Simulation summary

[DFT (r2SCAN)] ordered Zn0.25Mg0.75S0.75Se0.25 (R3m, #160), (11-20) plane strained biaxially by +0.5%: energy relative to the unstrained cell = 0.377 meV/atom, mean in-plane stress, positive in tension = 0.529 GPa
[hybrid DFT (HSE06)] NiPt2W (I4/mmm, #139), in the unit cell of TaPt2Ni: net moment = 0.08 μB/atom
[DFT-PBEsol] CdPbSSe (P63mc, #186): mean electronic relative permittivity = 7.581, long-wavelength refractive index (mean over directions) = 2.753
[hybrid DFT (HSE06)] ordered La2S2Te0.5Se0.5 (C2/m, #12) (remark: doubtful: it includes the strain energy of another functional's geometry): energy of mixing from La2S2Te and La2S2Se in the Immm structure = 9.71 meV/atom
[DFT (r2SCAN)] ordered Hf0.5Zr1.5NbN3 (P-6m2, #187): density of states within about 0.4 eV of the Fermi level = 0.340 states/eV per atom
[DFT-PBEsol] Ruddlesden-Popper Sr2TiO4 (I4/mmm), +1.5% biaxial strain in the (110) plane, other dimensions held: energy relative to the unstrained cell = 5.516 meV/atom, mean in-plane stress, positive in tension = 4.538 GPa
[vdW-DF-C09] Cs2K2OBr2 (I4/mmm): mean electron mass = 0.35 m_e
[PET-OMat-S (machine-learned potential)] CuNi3Ti4 (Pmmm, #47): bulk modulus = 148 GPa
[PET-OMAD-S (machine-learned potential)] CuAuSrSi2 (I-4m2, #119): lowest optical phonon at the zone centre (negative if imaginary) = 69.84 cm⁻¹
[MS-PBEl] rocksalt HfN: calculated band gap = 0.00 eV; vs experimental value: band gap 0 eV (a metal, no gap)
[DFT-PBEsol] ordered SrZn1.5Cd0.5O3 (C2, #5), in the unit cell of Ba2Zn3CdO6: calculated smallest direct gap = 0.786 eV
[HSE06+D3(BJ)] As2TeSeCl2 (P-1, #2) (remark: doubtful: it includes the strain energy of another functional's geometry): energy of mixing from AsSeCl and AsTeCl in the C2/m structure = 5.386 meV/atom